aluminium in Fm3̄m
functional: r2SCAN
density of states within about 0.2 eV of the Fermi level: 0.351 states/eV per atom
mean Fermi velocity: 15.38 10⁵ m/s
Drude plasma energy (mean over directions): 12.39 eV
resistivity times mean free path, ρλ (mean over directions): 5.251 10⁻¹⁶ Ω m²
measured: plasma energy = 15 eV, product of resistivity and mean free path = 7.6 10⁻¹⁶ Ω m² (single crystal, by Fuchs' model, residual resistivity against thickness)

hexagonal molybdenum monophosphide, (112̄0) biaxial strain, ε = -3%
functional: mTASK
density of states within about 0.2 eV of the Fermi level: 0.365 states/eV per atom
mean Fermi velocity: 6.597 10⁵ m/s